Task: estimate the PET-OMAD-S+D3(BJ) (machine-learned potential) result for titanium dioxide (P3₁21).
Answer: average volume per atom 16.8 A^3/atom
Measurements on TiO2 (P42/mnm) find a volume of 10.41 Å³/atom (diffraction).

Q: What does PBE give for rocksalt germanium monosulfide (Fm-3m)?
A: The average volume per atom is 20.3 A^3/atom.
Experimentally, GeS (Pnma) has a volume of 20.54 Å³/atom (diffraction).

Q: What does PET-OMat-S (machine-learned potential) give for CSi₇ (P3m1) (at 6 GPa)?
A: The average volume per atom is 16.8 A^3/atom.

Q: What does PBE give for iridium (Fd-3m)?
A: The average volume per atom is 15.6 A^3/atom.
When Ir (Fm-3m) is measured, the volume is 14.15 Å³/atom (diffraction).

Q: What does PBE give for cerium monosilicide (Pnma) (-2% uniaxial strain along [010])?
A: The average volume per atom is 23.0 A^3/atom.
In the lab, unstrained CeSi (Pnma) shows a volume of 24.42 Å³/atom (diffraction).

Task: estimate the PBE result for 6H-zinc sulfide (started as P63mc (form 2)).
Answer: average volume per atom 20.1 A^3/atom
Experimentally, ZnS (16-layer polytype, P63mc) has a volume of 19.78 Å³/atom (diffraction).

Task: estimate the PBEsol result for W₂NbCN₂ (P3m1) (at 2 GPa).
Answer: average volume per atom 12.2 A^3/atom

Q: What does PBEsol give for CuS (P42/mmc) (+1% biaxial strain in the (001) plane)?
A: The average volume per atom is 17.6 A^3/atom.
Experiment gives unstrained CuS (P63/mmc) a volume of 17.04 Å³/atom (diffraction).

Task: estimate the GFN1-xTB (tight binding) result for ordered In₀.₇₅Ga₀.₁₂₅Al₀.₁₂₅N (Pm).
Answer: average volume per atom 16.1 A^3/atom

Task: estimate the PBE result for In₃P₂Sb (P3m1).
Answer: average volume per atom 29.6 A^3/atom

Task: estimate the r²SCAN result for Cu₅In₃O₄ (Cm) (at 6 GPa).
Answer: average volume per atom 14.8 A^3/atom

Q: What does LDA give for Ga2AlN2Sb (P3m1)?
A: The average volume per atom is 15.5 A^3/atom.

Task: estimate the WC result for GaAlPSb (P3m1).
Answer: average volume per atom 24.6 A^3/atom

Q: What does PBE give for NiAs-type BaO (P63/mmc) (+0.5% biaxial strain in the (0001) plane)?
A: The average volume per atom is 21.1 A^3/atom.

Q: What does PET-OMat-S (machine-learned potential) give for InH3 (Pm-3m)?
A: The average volume per atom is 14.3 A^3/atom.

Task: estimate the LAK result for Ru2Nb3C2N3 (Amm2).
Answer: average volume per atom 11.0 A^3/atom

Q: What does r²SCAN give for TiMo3N4 (P-6m2) (+1% biaxial strain in the (11-20) plane)?
A: The average volume per atom is 10.1 A^3/atom.

Task: estimate the PET-OMat-S (machine-learned potential) result for PbTiO3 (Amm2).
Answer: average volume per atom 13.1 A^3/atom
In experiments on PbTiO3 (P4mm), the volume is 12.67 Å³/atom (158 K, diffraction).

Task: estimate the PBE result for ZnMnOTe (P3m1) (+2% biaxial strain in the (0001) plane).
Answer: average volume per atom 21.2 A^3/atom

Q: What does MACE-MPA-0+D3(BJ) (machine-learned potential) give for tetragonal strontium hafnate (I4/mcm) (-0.75% biaxial strain in the (001) plane)?
A: The average volume per atom is 13.6 A^3/atom.

Task: estimate the PET-OMat-S (machine-learned potential) result for VGaCGe (P3m1) (at 1.5 GPa).
Answer: average volume per atom 15.2 A^3/atom

Task: estimate the PBE+U result for Ca3CoGe5O14 (P321).
Answer: average volume per atom 12.7 A^3/atom

Q: What does PET-OMAD-S+D3(BJ) (machine-learned potential) give for TiHf₂S₃Se₃ (P3m1) (-2.4% biaxial strain in the (0001) plane)?
A: The average volume per atom is 19.5 A^3/atom.

Task: estimate the PET-OMat-S (machine-learned potential) result for NiPtSi₂ (Pmc2₁) (-2% biaxial strain in the (010) plane).
Answer: average volume per atom 13.4 A^3/atom

Q: What does PBE give for SiO2 (C2/c) (+3% uniaxial strain along [001])?
A: The average volume per atom is 16.1 A^3/atom.
Experiment gives unstrained SiO2 (C2/c) a volume of 17.22 Å³/atom (diffraction).

Task: estimate the rev-vdW-DF2 result for RuO4 (C2/c) (+1.5% biaxial strain in the (100) plane).
Answer: average volume per atom 15.6 A^3/atom

Task: estimate the PET-OMAD-S (machine-learned potential) result for GaIn₂P₃ (P3m1).
Answer: average volume per atom 23.6 A^3/atom

Q: What does SevenNet-l3i5 (machine-learned potential) give for ordered Ga₀.₇₅Al₀.₂₅N (Pm) (-3% biaxial strain in the (001) plane)?
A: The average volume per atom is 11.0 A^3/atom.

Q: What does GFN1-xTB (tight binding) give for Ti5SnN6 (C2/m) (+1.5% biaxial strain in the (001) plane)?
A: The average volume per atom is 9.1 A^3/atom.

Task: estimate the PET-MAD-S 1.6 (machine-learned potential) result for TiPbO₂S (P4mm).
Answer: average volume per atom 16.7 A^3/atom

Task: estimate the PET-OMat-S (machine-learned potential) result for Nb₂CN (R-3m).
Answer: average volume per atom 11.3 A^3/atom

Q: What does rVV10 give for ordered Hg₀.₅Zn₀.₅SnO₂ (P4/nmm)?
A: The average volume per atom is 16.5 A^3/atom.